According to HISS, gold at the vanadium position in magnesium orthovanadate in Cmce (1-in-4 replacement) (remark: doubtful: the moment doesn't fit the electron count, so bands are partly filled on this k-mesh) has a computed widest gap near the Fermi level of 1.723 eV, a computed gap between filled and empty levels of 0.000 eV, a net spin moment of the cell of 1 μB and a largest spin moment on one atom of 0.407 μB. Experimentally, undoped Mg3V2O8 (Cmce) has an optical gap of 3.85 eV (fundamental absorption boundary, optical absorption).
At the DFT (LDA) level, a two-dimensional (2D) nanosheet of NbSn2S6 in P-31m (2 ML) shows a density of states within about 0.2 eV of the Fermi level of 0.206 states/eV per atom.
At the DFT-PBEsol level, the (001) surface of TiTa6W5 in Immm (20.5 Å film) shows a density of states within about 0.2 eV of the Fermi level of 0.927 states/eV per atom.
According to DFT-r2SCAN, Zr substituting for Sc in CaScZn4 in F-43m (1 in 4) has a lattice constant a of 7.536 Å, a mean distance from the doped site to its 16 nearest neighbours of 3.146 Å and a change in volume per atom of -0.193 %.
At the r2SCAN+D3(BJ)-ATM level, a neutral hafnium-on-tin antisite in Mg2HfSnO6 in R3 (40-atom cell, μi = μi(pure element)) shows a defect formation energy of -5.60 eV.
At the DFT-r2SCAN level, a (100) slab of Be2SnSiP4 in I-4 (d_slab = 10.5 Å) shows a surface energy of 1.23 J/m2.
At the r2SCAN0 level, europium at the gadolinium position in gadolinium orthoniobate in C2/c (1-in-4 replacement) (remark: doubtful) shows a computed widest gap near the Fermi level of 4.965 eV. Experiment gives GdNbO4 (C2/c) an optical gap of 4.93 eV (from a fit that allows for excitons, at an unstated temperature, by diffuse reflectance, on a powder).
At the rev-vdW-DF2 level, bismuth at the silicon position (site 2 of 5) in Si4C in Imm2 (1-in-40 replacement) (remark: doubtful: it includes the strain energy of another functional's geometry) shows a substitution energy of 3.24 eV.
At the PET-OMat-S (machine-learned potential) level, silicon at the aluminum position (site 2 of 2) in Ag3CuAl2 in P3m1 (1-in-8 replacement) shows a substitution energy of 0.63 eV.
According to DFT-PBEsol, magnesium at the calcium position in CaRuO4 in I41/amd (1-in-6 replacement) has a net spin moment of the cell of 0.000 μB and a largest spin moment on one atom of 0.813 μB.
At the DFT (LDA) level, a (11-20) slab of HgZn2S2Se in P3m1 (d_slab = 6.0 Å) shows an electron affinity of 4.19 eV.
At the r2SCAN+rVV10 level, tungsten at the molybdenum position (next to 8 Mo and 4 Ru) in Mo5Ru8Co in Cm (1-in-15 replacement) shows a density of states within about 0.4 eV of the Fermi level of 0.948 states/eV per atom.
At the DFT-HSE06 level, a film with its surfaces parallel to the (110) planes of Mg2AuAg (~9 Å thick, outermost Ag replaced by Cd) shows a computed band gap of 0.00 eV.
According to DFT-HSE06, Rh3GeBi2 in Cmc21 has a computed band gap of 0.00 eV.
At the HSE12 level, the (010) surface of ScZrGa4 in Imm2 (13.1 Å film) (remark: doubtful: it includes the strain energy of another functional's geometry) shows a surface energy of 1.69 J/m2.
According to HSE12, magnesium at the aluminum position (site 2 of 2) in Ga2AlN3 in Pm (1-in-8 replacement) (remark: doubtful: the moment doesn't fit the electron count, so bands are partly filled on this k-mesh) has a computed widest gap near the Fermi level of 3.573 eV, a computed gap between filled and empty levels of 0.000 eV, a net spin moment of the cell of 0.750 μB and a largest spin moment on one atom of 0.195 μB. Experiment gives Ga2AlN3 (alloy, P63mc) a band gap of 4.09 eV (film, photoluminescence peak).
At the r2SCAN+D3(BJ) level, the (101) surface of TaNb9 in P4/mmm (12.8 Å film) shows a work function of 3.62 eV.
At the DFT-r2SCAN level, Mg2Zn3Se2Te3 in R3m shows a volume of 27.8 Å³/atom.
At the DFT-r2SCAN level, CrW5B8 in C2 (remark: doubtful) shows an energy of formation of -0.27 eV/atom.
At the DFT-HSE06 level, Na2Li3SbO5 in Cm shows a computed band gap of 4.19 eV.
At the PET-MAD-S 1.6 (machine-learned potential) level, BaSrSH2 in C2/m shows a volume of 23.2 Å³/atom.
According to DFT-r2SCAN, Ti4CrPd3 in P4/mmm has a lowest optical phonon at the zone centre (negative if imaginary) of 57.57 cm⁻¹.
At the EAM (force field) level, PdAu8 in I4/mmm shows an elastic constant C44 of 45.74 GPa, a Poisson's ratio (Hill average) of 0.416, a longitudinal speed of sound in a polycrystal of 3.369 km/s, a transverse speed of sound in a polycrystal of 1.277 km/s and an elastic Debye temperature of 168.6 K.
According to DFT-PBEsol, the (100) surface of CaIrGa3 in I4mm (8.4 Å film) has a work function of 3.50 eV.
According to DFT (LDA), a film with its surfaces parallel to the (001) planes of Cr2ZrS4 (roughly 11 angstroms thick, using the ordered phase's crystallographic axes, outermost sulfur atoms replaced by tellurium) has a density of states within about 0.2 eV of the Fermi level of 0.624 states/eV per atom, a spin polarisation near the Fermi level of 6.59 % and a largest spin moment on one atom of 1.548 μB.
According to WC, a neutral phosphorus vacancy in Ga2PBi in I-42d (32-atom cell, μi = μi(pure element)) (remark: doubtful: it includes the strain energy of another functional's geometry) has a defect formation energy of 2.40 eV.
At the DFT-r2SCAN level, CdHg4S2Se3 in Imm2 shows a computed gap between filled and empty levels of 0.000 eV.
At the r2SCAN+rVV10 level, wurtzite boron monophosphide shows a computed widest gap near the Fermi level of 1.127 eV and a computed gap between filled and empty levels of 1.127 eV. Experiment gives BP (phase not stated) a band gap of 2.1 eV (indirect, approximate).
At the PBEsol+DMFT level, TiMn2S6 in C2/m shows a largest lasting moment of a d shell in the paramagnet of 3.134 μB and a largest instantaneous moment of a d shell of 3.374 μB.
At the r2SCAN+D3(BJ) level, tantalum at the indium position in cadmium indium oxide in I41/amd (1-in-8 replacement) (remark: doubtful) shows a substitution energy of -1.56 eV.
At the DFT-r2SCAN level, a (10-11) slab of Cu2Sb3 in R-3c (d_slab = 14.0 Å) shows a surface energy of 0.52 J/m2.
According to TASK, a (110) slab of KHgTlTe in F-43m (d_slab = 8.5 Å) (remark: doubtful: the cells may differ in a second way, such as a distortion that only some of them made, so their differences needn't come from the stated change) has a computed band gap of 1.77 eV.